Within r²SCAN+rVV10, BaThS<sub>3</sub> in No. 62 is found to have an atomic volume of 29.6 Å³/atom.

Within DFT (PBE), titanium(IV) sulfide in No. 71 is found to have an atomic volume of 16.1 Å³/atom. Measurements on TiS2 (C2/m) find a volume of 39.12 Å³/atom (diffraction).

tetragonal PTO was studied in r²SCAN+rVV10, where its atomic volume equals 12.7 Å³/atom. As measured, it has a volume of 12.62 Å³/atom (298 K, diffraction).

AcThNi<sub>4</sub> in No. 129 was studied in DFT (r2SCAN), where its atomic volume equals 18.9 Å³/atom.